RuAl2 (space group I4/mmm, #139) by MACE-MPA-0 (machine-learned potential) (remark: without LO-TO splitting) => ω_max(Γ) 419 cm^-1
FeMn2Pt (space group Pmmm, #47) by PET-OMat-S (machine-learned potential) (remark: not the ground state; without LO-TO splitting) => ω_max(Γ) 252 cm^-1
KLuSeTe (space group Pmm2, #25) by PET-OMat-S (machine-learned potential) (remark: without LO-TO splitting) => ω_max(Γ) 174 cm^-1
ordered W0.5Mo0.5S1.5Te0.5 (space group P3m1, #156) by PBE+D3(BJ) (remark: without LO-TO splitting) => ω_max(Γ) 452 cm^-1
TiFe (space group Pm-3m), +3.6% biaxial strain in the (001) plane by EAM (force field) (remark: without LO-TO splitting) => ω_max(Γ) 260 cm^-1
AlSb (space group F-43m) by PBEsol (remark: without LO-TO splitting) => ω_max(Γ) 311 cm^-1 [experiment: highest zone-centre phonon = 319 cm⁻¹ (infrared reststrahlen reflectivity)]
Cs2LiInI6 (space group P4/mmm, #123) by MACE-MPA-0 (machine-learned potential) (remark: doubtful: it relaxed to a cell whose proportions differ from the given one's by over 8%; without LO-TO splitting) => ω_max(Γ) 166 cm^-1
KNaTiF6 (space group F-43m, #216) by PET-MAD-S 1.6 (machine-learned potential) (remark: without LO-TO splitting) => ω_max(Γ) 610 cm^-1
ordered Cd0.5Hg0.5S (space group P3m1, #156) by Stillinger-Weber (force field) (remark: without LO-TO splitting) => ω_max(Γ) 370 cm^-1
Mg2ZrSiO6 (space group R3, #146) by PBE (remark: without LO-TO splitting) => ω_max(Γ) 690 cm^-1
ordered Cd0.5Hg0.5Se (space group P-4m2, #115), (001) plane strained biaxially by -3% by PBE (remark: without LO-TO splitting) => ω_max(Γ) 168 cm^-1
InBPSb (space group R3m, #160) by PBEsol+D3(BJ) (remark: without LO-TO splitting) => ω_max(Γ) 702 cm^-1
In3AlO6 (space group R3), -3.6% biaxial strain in the (0001) plane, other dimensions held by MACE-MPA-0 (machine-learned potential) (remark: without LO-TO splitting) => ω_max(Γ) 693 cm^-1
monoclinic hafnium(IV) oxide by PET-MAD-S 1.6 (machine-learned potential) (remark: without LO-TO splitting) => ω_max(Γ) 770 cm^-1 [experiment: highest zone-centre phonon = 773 cm⁻¹ (Raman scattering)]
Fe2PtCo (space group Pmm2, #25) by PET-OMat-S (machine-learned potential) (remark: without LO-TO splitting) => ω_max(Γ) 256 cm^-1
rutile tin(IV) oxide (space group P42/mnm, #136), [100]–[001] shear strain: +2.25% by PBE+SOC (remark: without LO-TO splitting) => ω_max(Γ) 707 cm^-1 [experiment: unstrained SnO2 (rutile, P42/mnm): highest zone-centre phonon = 779.5 cm⁻¹ (powder, 80 K, Raman spectroscopy)]